According to SevenNet-l3i5 (machine-learned potential), Cs2AuIrCl6 (Fm-3m, cubic) (remark: without LO-TO splitting) has a top optical phonon of 242 cm⁻¹.
According to r²SCAN+D4, Al5N3P2 (I4/mmm, tetragonal) (using the Al5N3As2 cell parameters) has a calculated band gap of 0.00 eV.
At the mTASK level, LaLiCdAs2 (P3m1, trigonal) (biaxially strained by +1.5% in the (0001) plane, cell otherwise fixed) shows a calculated band gap of 1.83 eV.
When Mg0.5Cd0.5Ag (Fm-3m) is measured, the volume is 18.29 Å³/atom (diffraction). According to DFT-PBEsol, ordered Mg0.5Cd0.5Ag (P4/mmm, tetragonal) has a volume of 17.9 Å³ per atom.
At the DFT (r2SCAN) level, Lu2AsTe (P-6m2) shows a density of 9.079 g/cm³, a mean distance to the nearest neighbour of 2.894 Å, a lattice constant a of 4.085 Å and a lattice constant c of 27.97 Å.
When SnS2 (4-layer polytype, P63mc) at ambient pressure is measured, the band gap is 2.22 eV (optical absorption). According to DD-RSH-CAM, 4H-SnS2 (under an applied pressure of 4 GPa) has a calculated band gap of 1.86 eV.
According to DFT (r2SCAN), Ta2P (Pnma, orthorhombic) has a volume of 15.7 Å³ per atom.
At the PBEsol+SOC level, TaMo (Fd-3m) (remark: doubtful) shows a mean Fermi velocity of 6.681 10⁵ m/s.
According to DFT (r2SCAN), Zn3SeTe2 (C222, orthorhombic) (biaxially strained by +0.75% in the (001) plane) has a volume of 24.3 Å³ per atom.
At the r²SCAN0 level, MgLa2HfO6 (R-3) shows a calculated smallest direct gap of 7.557 eV.
At the SevenNet-0 (machine-learned potential) level, IrGe4 (P3_121, trigonal) shows a volume of 18.0 Å³ per atom.
At the hybrid DFT (HSE06) level, BaCu2SnS4 (I222, orthorhombic) (under an applied pressure of 4 GPa) shows a longest distance from Ba to its first shell of neighbours of 3.197 Å and a change in volume of -10.05 %.